Computed values

vdW-DF-C09 predicts that Ca3PbSe4 (Pm-3m) (remark: doubtful) has an energy of mixing from CaSe and PbSe in the Fm-3m structure of 13.15 meV/atom.

PBE predicts that β-cristobalite SiO2 (I-42d) (remark: doubtful: it includes the strain energy of another functional's geometry) has a formation energy of -2.77 eV per atom. When SiO2 (alpha quartz, P3121) is measured, the formation enthalpy is -910.7 kJ/mol (single crystal, 298.15 K).

r2SCAN+rVV10 predicts that rhombohedral sodium thallium oxide NaTlO₂ (R3̄m, #166) has a calculated smallest direct gap of 1.155 eV.

PBEsol gives hexagonal palladium monotelluride (under biaxial strain of -0.75% in the (0001) plane) a lattice constant a of 4.128 Å, a lattice constant c of 5.655 Å, a density of 9.310 g/cm³, a mean distance to the nearest neighbour of 2.771 Å, a shortest distance from Te to its first shell of neighbours of 2.771 Å and a longest distance from Te to its first shell of neighbours of 2.771 Å. In experiments on unstrained PdTe (NiAs-type hexagonal, P63/mmc), a = 4.152, c = 5.671 Å (powder X-ray diffraction). In experiments on unstrained PdTe (kotulskite, nickeline type, P63/mmc), the density is 9.18 g/cm³.

PBEsol gives sphalerite zinc selenide (under biaxial strain of -0.75% in the (001) plane) a volume of 22.3 Å³ per atom. In experiments on unstrained ZnSe (F-43m), the volume is 22.76 Å³/atom (diffraction).

PET-OMAD-S (machine-learned potential) gives cubic zirconium tantalum carbide ZrTa₃C₄ (Pm3̄m, #221) a formation energy of -0.77 eV per atom.

PET-OMAD-S (machine-learned potential) predicts that cubic Hf-Cu-In compound HfCu₂In (Fm3̄m, #225) has a longitudinal speed of sound in a polycrystal of 4.147 km/s, a transverse speed of sound in a polycrystal of 2.091 km/s and an elastic Debye temperature of 278.4 K.

PBEsol gives Hf2TiZrN4 (I-4m2) a lowest optical phonon at the zone centre (negative if imaginary) of 127.3 cm⁻¹, a resistivity from phonons at 300 K (in the basal plane) of 16.96 μΩ cm, a resistivity from phonons at 300 K (along c) of 22.08 μΩ cm, an electron-phonon coupling constant λ of 0.804 and an electrons' mean free path at 300 K of 4.089 nm.

PBEsol gives Ca3NSb (Pm-3m) a lattice constant a of 4.801 Å, a density of 3.842 g/cm³ and a mean distance to the nearest neighbour of 2.599 Å. In the lab, it shows a = 4.854 Å (powder X-ray diffraction).

PET-MAD-S 1.6 (machine-learned potential) predicts that hexagonal hafnium diboride has an elastic constant C44 of 222.9 GPa, a Poisson's ratio (Hill average) of 0.098, a longitudinal speed of sound in a polycrystal of 6.421 km/s, a transverse speed of sound in a polycrystal of 4.286 km/s and an elastic Debye temperature of 652.3 K. Experiment gives HfB2 (P6/mmm) a Poisson's ratio of 0.12 (298 K) and a Debye temperature of 499 K (calorimetric, low-temperature heat capacity).

PET-OMat-S (machine-learned potential) predicts that trigonal cesium gold telluride CsAu₃Te₂ (P3̄m1, #164) has a bulk modulus of 6 GPa.

PET-OMAD-S (machine-learned potential) predicts that 3R-CaGe2 (R-3m) has a bulk modulus of 52 GPa.

PBEsol gives cubic palladium (Pd) (Fm3̄m, #225) a longitudinal speed of sound in a polycrystal of 4.750 km/s, a transverse speed of sound in a polycrystal of 2.061 km/s and an elastic Debye temperature of 284.0 K. Experiment gives it a longitudinal speed of sound of 4372 m/s (polycrystal, 293 K), a transverse speed of sound of 1900 m/s (fcc) and a Debye temperature of 275 K (fcc, calorimetric, approximate).

r²SCAN gives blue gold (AuIn₂) a volume of 23.6 Å³ per atom. Experimentally, it has a volume of 22.91 Å³/atom (diffraction).

PET-MAD-S 1.6 (machine-learned potential) predicts that trigonal calcium zinc nitride CaZn₂N₂ (P3̄m1, #164) has a mean lattice thermal conductivity at 300 K of 10.01 W/(m K), a lattice thermal conductivity across the c axis at 300 K of 10.72 W/(m K), a lattice thermal conductivity along the c axis at 300 K of 8.604 W/(m K) and a mean lattice thermal conductivity at 300 K with a single isotope of each element of 10.32 W/(m K).

LDA gives tetragonal InAl₂P₂N (I4̄m2, #119) a calculated band gap of 0.33 eV.